DFT results

trigonal Se / DFT-PBEsol / lattice constant a 4.031 Å / lattice constant c 5.132 Å [experiment: a = 4.36 Å (γ, hexagonal)]
MgZn2O3 (P3m1), (11-20) surface, thickness t = 9.6 Å / HSE06@PBE / calculated band gap 3.45 eV [experiment: MgZn2O3 (alloy, P63mc): band gap = 3.99 eV (film, optical transmission)]
CuO (P42/mmc), silver on the copper site, 12.5% Ag substitution / DFT-PBE / lattice constant c 5.194 Å / mean distance from the doped site to its 4 nearest neighbours 2.174 Å / change in volume per atom 4.094 %
CrFeBr6 (R3), sheet, 1L / DFT (LDA) (remark: not the ground state) / electron affinity 6.26 eV
Ni3O4 (I41/amd), F substituting for O, 1 in 16 / DFT-PBEsol (remark: doubtful) / density of states within about 0.4 eV of the Fermi level 0.514 states/eV per atom / spin polarisation near the Fermi level 73.73 % / net spin moment of the cell 0.993 μB / largest spin moment on one atom 1.126 μB
ScGaO3 (R-3) / DFT-PBEsol / highest zone-centre vibration of the computed cell 657.8 cm⁻¹
Co2CrSi (Fm-3m), (110) surface, 8.0 Å film / DFT-PBE / calculated band gap 0.00 eV
NiCu (C2/m), (001) surface, 4.2 Å film / DFT (LDA) / mean distance to the nearest neighbour 2.386 Å / distance between the film's outermost nuclei 2.997 Å / shortest distance between two atoms 2.381 Å
CaF2-type PtAl2 / DFT-PBE / volume 17.5 Å³ per atom [experiment: volume = 17.20 Å³/atom (diffraction)]
CsSbF6 (R-3), (11-20) surface, thickness t = 11.3 Å / DFT-PBE / electron affinity 3.93 eV
CrSiTe3, sheet / DFT-PBE / lattice constant a 6.834 Å / mean distance to the nearest neighbour 2.544 Å / height between the outermost atoms 3.462 Å / mean distance from Te to its 3 nearest neighbours 2.708 Å
MgP2TiS6 (C2), sheet, 2-layer stack / DFT-r2SCAN (remark: not the ground state; doubtful: it includes the strain energy of another functional's geometry) / cleavage energy 0.00 J/m²